Simulation summary

cesium tetrachloropalladate(II) in No. 139, (112)-oriented surface | r2SCAN+rVV10 | surface energy 0.2 J/m2
Al2RhV3O12 in No. 12, point defect Ge_V | the study of a defect (r2SCAN, against HSE06's band edges) | defect's formation energy in mid-gap, under the growth that favours it 1.19 eV | peak of the defect's emission 1.55 eV | defect's classical barrier to capture 1.68 eV
Ni4BiSb3 in No. 25 | r2SCAN meta-GGA | density 9.51 g/cm³ | energy above competing phases 13 meV/atom | cohesive energy 3.74 eV/atom | states at Fermi level 0.50 per eV per atom
Mo5As4 in I4/m | r2SCAN meta-GGA | density 8.49 g/cm³ | energy above competing phases -74 meV/atom | cohesive energy 4.72 eV/atom | states at Fermi level 0.41 per eV per atom
Ti3Nb2Ge3 in No. 193 | r2SCAN meta-GGA | volume 17 Å³/atom
LaBN2 in No. 36 | r2SCAN+rVV10 | volume 13 Å³/atom [experiment: LaBN2 (P-1): volume = 12.64 Å³/atom (diffraction)]
GeH3(CN) model | r2SCAN-D4 | molar volume 48.7 cm³/mol | density 2.09 g/cm³
YBiCl6 in R3, (0001) surface, against: GaAs | r2SCAN+rVV10 | ionisation energy by the slab's functional 8.04 eV | electron affinity by the slab's functional 3.48 eV
Ba2Sc2Cu13 in P-3m1 | r2SCAN meta-GGA | density 5.92 g/cm³ | energy above competing phases 56 meV/atom | cohesive energy 3.76 eV/atom | states at Fermi level 0.69 per eV per atom
Er2Pt in No. 62, (001)-oriented surface | r2SCAN meta-GGA | work function 2.9 eV
fourfold vacancy in ZrO2 at Δμ(O) = −2 eV | VASP (PBEsol, Makov-Payne) (remark: Fermi level 2 eV below the conduction edge) | formation energy 2.40 eV
KLiIr4Si4 in No. 123 | DFT (PBE) | formation energy -0.6 eV/atom
NdIrGe2 in Immm, (001) surface | RPBE | adsorption energy of C by RPBE 2.43 eV | adsorption energy of O by RPBE -1.25 eV | adsorption energy of C less that of O by RPBE 3.67 eV
LAU-type SiGeO4 with 1 S bridges | PBE perturbation theory for the electronic part and Born charges, with r2SCAN-D4 force constants | static permittivity 3.90
Ca3Si4 in C2/c, (100) surface | r2SCAN meta-GGA | work function 1.7 eV
SrCaPt in No. 216 | DFT (PBE) | calculated band gap 0.0 eV
SrCu2Se2 in No. 62, point defect H_i | r2SCAN, against HSE06's band edges | defect's donor level, below the conduction-band bottom 1.11 eV | defect's acceptor level, above the valence-band top 0.84 eV | defect's deepest level, from the nearer band edge 0.68 eV
ordered WSe0.5S1.5 in No. 164 | r2SCAN+rVV10 | density 8.02 g/cm³ | energy above competing phases 9 meV/atom | cohesive energy 5.62 eV/atom
CsLu2In8 in No. 123, no spin | DFT (PBE) | calculated band gap 0.0 eV
PdIn2 in No. 225 | r2SCAN meta-GGA | density 8.54 g/cm³ | energy above competing phases 9 meV/atom | cohesive energy 3.45 eV/atom | states at Fermi level 0.37 per eV per atom
BaMg2Al2N4 in No. 8 | HSE06 hybrid DFT | calculated least direct gap 3.58 eV
sodium thioantimonate in No. 161 | r2SCAN meta-GGA | volume 23 Å³/atom [experiment: Na3SbS4 (P-421c): volume = 23.39 Å³/atom (diffraction)]
Pd4Pb5 in R-3m | r2SCAN meta-GGA | formation energy -0.2 eV/atom
LiLuTe2 in No. 141, point defect H_i | the study of a defect (r2SCAN+rVV10, against HSE06's band edges) | defect's formation energy in mid-gap, under the growth that favours it 1.86 eV | formation energy of interstitial H⁺ at the valence-band top, from H2 gas 1.12 eV
Co3Se8 in R-3 | r2SCAN meta-GGA | formation energy -0.3 eV/atom
Si: silicon with 1 Au, 2 C and 2 H added, and 2 Si removed, structure 3dc348 | Our DFT code (PBEsol) | energy from the start -4.00 eV
ordered Cd0.6Zn0.4Cl2 in No. 166 | r2SCAN+rVV10 | calculated band gap 2.9 eV
Zr2CH in No. 156 | r2SCAN meta-GGA | density 6.14 g/cm³ | energy above competing phases 24 meV/atom | cohesive energy 6.15 eV/atom | states at Fermi level 0.45 per eV per atom
Hf2Pd in No. 139 | r2SCAN meta-GGA | density 13.31 g/cm³ | energy above competing phases -46 meV/atom | cohesive energy 6.12 eV/atom | states at Fermi level 0.58 per eV per atom
Al22Ga9In5N36 containing carbon as an impurity | VASP (PBE+U) | level above the valence edge 1.260 eV | log10 of the hole capture coefficient -11.8 cm³/s | DLTS peak temperature 744 K | radiative electron capture coefficient 0.241 10⁻¹³ cm³/s
AcIr3B2 in No. 12, (001)-oriented surface | r2SCAN meta-GGA | work function 1.9 eV
InTeBr in P21/c, (101) surface | r2SCAN+rVV10 | surface energy 0.2 J/m2